Compound & Symmetry & System & Theory & Result & experiment \\
\hline
SrAgSi$_{3}$ & Fmm2 & - & SG4 & average DOS within approximately ±0.4 eV of the Fermi level 0.253 states/eV per atom & - \\
CaRuN & P4$_{2}$/mmc & - & HSE06 & calculated band gap 0.00 eV & - \\
Ti$_{3}$Mo$_{2}$Cu & P4/mmm & - & PBEsol & minimum optical phonon frequency ω$_{min}$ at the Γ point (imaginary modes negative) 75.27 1/cm & - \\
WPt & Pmma & - & r2SCAN & ΔH$_{f}$ -0.24 eV atom⁻¹ & - \\
BaGa$_{4}$Si$_{3}$ & P4/mmm & - & vdW-DF-C09 & average DOS within approximately ±0.2 eV of the Fermi level 0.312 states/eV per atom & - \\
L12 AuPd3 & Pm-3m & - & r²SCAN+rVV10 & cell volume per atom 15.3 Å³/atom & - \\
CaInAlTe4 & P4/nbm & - & r2SCAN & hole effective mass (harmonic mean over directions) 0.531 m₀; highest phonon frequency at q = 0 for the cell used in the calculation 329.6 1/cm & - \\
NaGaIn2Br6 & R-3 & on the lattice of NaGaIn2Cl6 & PBEsol & calculated minimum direct band gap 2.036 eV & - \\
TiAgB & Cmcm & +2.4% biaxial strain in the (100) plane, other dimensions held & SCAN & calculated band gap 0.00 eV & - \\
ordered PbSe$_{0.8}$Te$_{0.2}$ & R-3m & - & r2SCAN & ΔH$_{f}$ -0.64 eV atom⁻¹ & - \\
Ti4GaPb & P-6m2 & - & HSE06 & cell volume per atom 17.4 Å³/atom & - \\
AgTlGeF$_{6}$ & P312 & - & SevenNet-0 (machine-learned potential) & elastic constant C$_{44}$ 6.77 GPa; ν (Hill average) 0.397; polycrystalline P-wave velocity 2.369 km/s; transverse acoustic velocity v$_{T}$ in polycrystalline form 0.978 km/s; Debye temperature (elastic) 123.3 K & - \\
Ga$_{4}$BP$_{4}$Sb & R3m & - & PET-OMAD-S (machine-learned potential) & shear modulus (VRH average) 38.20 GPa; VRH-averaged elastic modulus E 98.69 GPa; elastic constant C$_{11}$ 123.0 GPa; elastic constant C$_{12}$ 51.63 GPa; elastic constant C$_{13}$ 49.34 GPa; elastic constant C$_{33}$ 169.7 GPa & - \\
HfCo$_{2}$Au & P4/mmm & - & LDA & magnetic moment 0.21 Bohr magnetons per atom & - \\
hcp Ag & P6$_{3}$/mmc & - & WC & average DOS within approximately ±0.2 eV of the Fermi level 0.283 states/eV per atom; ⟨v$_{F}$⟩ 13.46 10⁵ m/s & - \\
ordered Cd$_{0.6}$Zn$_{0.4}$Te & I-4m2 & - & PBEsol & compression modulus 44 GPa & - \\
Sc$_{2}$Se & P6$_{3}$/mmc & - & rMS-RPBEl & average DOS within approximately ±0.2 eV of the Fermi level 1.733 states/eV per atom & - \\
KGeO3 & P4mm & - & optB86b-vdW & average DOS within approximately ±0.2 eV of the Fermi level 1.080 states/eV per atom & - \\
Pb$_{2}$SbI & R-3m & - & LDA & cell volume per atom 33.6 Å³/atom & - \\
L12 Ni$_{3}$Fe & Pm-3m & -2% uniaxial strain along [110] & OFR2 & magnetic moment 1.23 Bohr magnetons per atom & unstrained Ni3Fe (Pm-3m): saturation moment per atom = 1.183 μB (magnetic induction) \\
Cs$_{2}$LiBiCl$_{6}$ & Fm-3m & - & optB88-vdW & cell volume per atom 30.0 Å³/atom & - \\
Be$_{3}$HgTe$_{4}$ & P-43m & -3% biaxial strain in the (110) plane & GFN1-xTB (tight binding) & strain energy E$_{s}$ 21.78 meV/atom; mean biaxial stress (tension positive) -4.972 GPa & - \\
Mo3STe5 & P3m1 & - & LDA & cell volume per atom 22.9 Å³/atom & - \\
Zr3TiTa4Si4 & I4mm & - & PBEsol+DMFT & largest long-lived d-shell local moment in the paramagnetic state 0.167 Bohr magnetons; largest instantaneous d-electron local moment 1.620 Bohr magnetons; ratio of the quasiparticle effective mass to the band mass 1.039 & - \\